| formula | symmetry | system | method | remark | result | measured |
|---|---|---|---|---|---|---|
| ZnCaBaS3 | Cmcm | - | r²SCAN+SOC | - | computed widest gap near the Fermi level 2.532 eV; computed gap between filled and empty levels 2.532 eV | - |
| Cd5PbS6 | Pm | - | DFT-LDA | - | computed widest gap near the Fermi level 1.117 eV; computed gap between filled and empty levels 1.117 eV | - |
| HfSr2S4 | Pbam | F atom occupying a S lattice site (next to 2 Hf), 1 out of 16 | HSE06 hybrid DFT | - | computed widest gap near the Fermi level 2.385 eV; computed gap between filled and empty levels 0.000 eV | - |
| Tl2Au4S3 | Pmmn | Cd substituting for Au (site 2 of 2), 1 in 16 | HSE06 hybrid DFT | - | computed widest gap near the Fermi level 1.569 eV; computed gap between filled and empty levels 0.000 eV | undoped Tl2Au4S3 (phase not stated): band gap = 1.63 eV (direct) |
| orthorhombic MgGeN2 | Pna21 | Ga atom occupying a Ge lattice site, 1 out of 8 | HSE06 hybrid DFT | - | computed widest gap near the Fermi level 3.048 eV; computed gap between filled and empty levels 0.877 eV; net spin moment of the cell 1 μB; largest spin moment on one atom 0.497 μB | MgGeN2 (Pna21): band gap = 4.28 eV (film, optical transmittance) |
| Zn4HgSTe4 | Cm | neutral Zn vacancy (next to 1 S), cell size N_atoms = 30 | HSE06 hybrid DFT | - | computed widest gap near the Fermi level 1.435 eV; computed gap between filled and empty levels 0.000 eV | - |
| beta-V2BaP4O14 | - | Sn atom occupying a vanadium lattice site, 1 out of 4 | HSE12s | doubtful | computed widest gap near the Fermi level 3.810 eV | - |
| In2CuAgSe2Te2 | C2 | - | r2SCAN meta-GGA | - | computed widest gap near the Fermi level 0.223 eV; computed gap between filled and empty levels 0.223 eV | - |
| AuScBaS3 | Cmcm | - | HSE06 hybrid DFT | - | computed widest gap near the Fermi level 2.025 eV; computed gap between filled and empty levels 2.025 eV | - |
| CdBa2Se3 | Pnma | Bi atom occupying a Cd lattice site, 1 out of 8 | MS0 | - | computed widest gap near the Fermi level 1.543 eV; computed gap between filled and empty levels 0.000 eV | - |
| CsHF | C2/m | neutral Cs vacancy, 24-atom cell | PBE0 | - | computed widest gap near the Fermi level 3.434 eV; computed gap between filled and empty levels 3.061 eV; net spin moment of the cell 1 μB; largest spin moment on one atom 0.088 μB | - |
| Cd3MgSSe3 | Cm | Li atom occupying a Mg lattice site, 1 out of 4 | HSE06 hybrid DFT | - | computed widest gap near the Fermi level 2.017 eV; computed gap between filled and empty levels 0.000 eV | - |
| MnLiPO5 | P-1 | N atom occupying a P lattice site, 1 out of 4 | r2SCAN meta-GGA | - | computed widest gap near the Fermi level 1.233 eV; computed gap between filled and empty levels 1.233 eV | - |
| stannite SnZnCu2Se4 | - | Y atom occupying a Sn lattice site, 1 out of 4 | r²SCAN+SOC | - | computed widest gap near the Fermi level 0.268 eV; computed gap between filled and empty levels 0.000 eV | undoped SnZnCu2Se4 (I-4): band gap = 1.0 eV |
| NaBiF6 | R-3 | Li substituting for Na, 1 in 4 | DSH | doubtful | computed widest gap near the Fermi level 9.221 eV | - |
| ZnN6 | C2 | P substituting for Zn, 12.5% P | DD-PBE0 | - | computed widest gap near the Fermi level 3.299 eV; computed gap between filled and empty levels 3.299 eV; net spin moment of the cell 1 μB; largest spin moment on one atom 0.220 μB | - |